Calculated properties

formula; space group; system; theory; remark; result; lab value
NiCuSn3; P3m1; -; PBE; -; theoretical band-gap energy 0.00 eV; -
L10 NiFe; P4/mmm; +0.5% uniaxial strain parallel to [100]; PBEsol; -; atomic volume 10.8 Å³ per atom; unstrained NiFe (P4/mmm): volume = 11.49 Å³/atom (diffraction)
rhombohedral perovskite BiAlO3; -; -; r2SCAN+rVV10; doubtful: it includes the strain energy of another functional's geometry; formation energy from the elements -2.39 eV/atom; -
carborundum (SiC); P6_3/mmc; -; r2SCAN+D3(BJ); -; average DOS within approximately ±0.2 eV of the Fermi level 0.077 states/eV per atom; -
Au; Fm-3m; -; AM05; -; atomic volume 16.9 Å³ per atom; volume = 16.88 Å³/atom (293 K, diffraction)
copper (Cu); I4/mmm; -; r²SCAN; -; "average DOS within approximately ±0.2 eV of the Fermi level 0.296 states/eV per atom; mean magnitude of the group velocity on the Fermi surface 11.36 10⁵ m/s"; -
InAlO3; R3m; -; PBEsol; -; "lowest Γ-point phonon frequency excluding acoustic modes (imaginary reported as negative) 179.8 cm-1; direction-averaged optical dielectric constant 4.011; mean long-wavelength refractive index 2.003; optical birefringence (extraordinary minus ordinary) -0.068"; -
Si2CO6; C2; uniaxially strained by +2% along [010], zero transverse strain; PBE; -; conduction-band effective mass 0.54 m_0; -